First-principles data

| formula | symmetry | case | theory | remark | result | experimental value |
|---|---|---|---|---|---|---|
| hexagonal Lu8Te | #189 | - | r²SCAN | - | a-axis lattice constant 8.951 Å; lattice parameter c 3.687 Å | a = 9, c = 3.687 Å (diffraction) |
| Sc-doped layered hexagonal AlN (27.1% of cation sites, layers held flat) | - | zero stress, one Al35Sc13N48 special quasirandom structure (SQS) | LDA | - | unit-cell parameter a 3.384 Å; lattice constant c 4.204 Å | - |
| cubic zinc-blende ZnO with 33.3% of the cations substituted by Be | - | zero stress, one Zn32Be16O48 special quasirandom structure (SQS) | LDA | not checked against measurements | unit-cell parameter a 4.240 Å | - |
| Gd-doped layered hexagonal Al0.67Sc0.33N (12.5% of cation sites, layers held flat) | - | zero stress, one Al26Sc16Gd6N48 special quasirandom structure (SQS) | LDA | not checked against measurements | unit-cell parameter a 3.492 Å; lattice constant c 4.390 Å | - |
| orthorhombic LuSi | #63 | - | RPBE | - | a-axis lattice constant 4.1887 Å; b lattice parameter 10.3639 Å; lattice parameter c 3.7868 Å | a = 4.15, c = 3.75 Å (on the paper's own axes) |
| perovskite SrTiO3 with 2 Ba for Sr in 8 formula units | - | one quasi-random cell, stress-free, space group Cm, pseudocubic axes a ≤ b ≤ c | r²SCAN+rVV10 | not checked against measurements | cell parameter a 3.915 Å; b-axis lattice constant 3.928 Å; lattice parameter c 3.928 Å; cell volume per formula unit 60.40 Å3; mean interoctahedral B–X–B bond angle 175.5 deg; maximum deviation from 90° of the angles between lattice vectors 0.1 deg | - |
| periodic (110) heterostructure of rutile-structured TiO2 and GeO2 | - | 1 and 1 cation planes in turn, stress-free, space group Pmm2, the ideal rutile cell's axes a ≤ b | PBEsol | not checked against measurements | cell parameter a 4.529 Å; b-axis lattice constant 4.529 Å; lattice parameter c 2.901 Å; cell volume per formula unit 29.75 Å3; maximum deviation from 90° of the angles between lattice vectors 0.1 deg | - |
| cubic Pt7Li | #225 | - | PBEsol | - | a-axis lattice constant 7.7536 Å | a = 7.725 Å (diffraction) |